Computed values

formula & space group & case & method & remark & result & observed \\
\hline
Cu4PtNb & No. 216 & - & PET-OMat-S (machine-learned potential) & without LO-TO splitting & top zone-centre optical mode 369 cm-1 & - \\
AgNa4Cl5 & No. 166 & - & SevenNet-l3i5 (machine-learned potential) & without LO-TO splitting & top zone-centre optical mode 215 cm-1 & - \\
HfTaGa & Fmmm & - & MACE-MPA-0 (machine-learned potential) & - & bulk modulus K 154 GPa & - \\
AuEuGe & No. 187 & - & M06-SX & - & spin polarisation in the vicinity of the Fermi level 8.99 %; maximum site-projected spin moment 6.763 μB & - \\
Al4PdSi & No. 141 & - & HSE & - & DOS within ~0.4 eV of EF 0.216 states/eV per atom & - \\
BiTaLu2O8 & No. 5 & - & GGA-PBEsol & - & bulk modulus K 148 GPa & - \\
In4SbPBi2 & No. 82 & - & r2SCAN+rVV10 & - & theoretical Eg 0.0 eV & - \\
CaO2 & No. 15 & - & PET-MAD-S 1.6 (machine-learned potential) & - & isotropic average of the lattice thermal conductivity tensor at 300 K 13.05 W m-1 K-1; average lattice thermal conductivity of the isotopically pure crystal at 300 K 13.25 W m-1 K-1 & - \\
Ga2InBP4 & No. 160 & - & GGA-PBEsol & - & formation energy from the elements -0.1 eV/atom & - \\
Ca2SSe & No. 166 & uniaxially strained by -1.5% along [0001] & MS-PBEl & - & atomic volume 25 Å³ per atom & - \\
3R-MoS2 & No. 160 & - & HSE06+D3(BJ) & - & theoretical Eg 1.5 eV & - \\
ZrIrSb & F-43m & - & r²SCAN & - & electron band mass 0.42 m_0 & - \\
rhombohedral Al4C3 & No. 166 & - & SCAN+rVV10 & - & atomic volume 11 Å³ per atom & volume 11.42 Å³/atom (diffraction) \\
Al2SeS & Cm & - & HSE06+D3(BJ) & doubtful: it includes the strain energy of another functional's geometry & formation energy from the elements -0.8 eV/atom & - \\
ZnPtPd2 & P4/mmm & - & r²SCAN & - & DOS within ~0.2 eV of EF 0.899 states/eV per atom; isotropically averaged Drude plasma energy 6.140 eV; bare in-plane plasma frequency ωp,ab 5.967 eV; c-axis Drude plasma frequency 6.471 eV; direction-averaged resistivity scaling figure of merit (ρ0λ) 6.848 10⁻¹⁶ Ω m²; basal-plane resistivity scaling figure of merit (ρ0λ) 7.159 10⁻¹⁶ Ω m² & - \\
Cd4ZnSSe4 & R3m & - & MACE-MPA-0 (machine-learned potential) & - & formation energy from the elements -0.6 eV/atom & - \\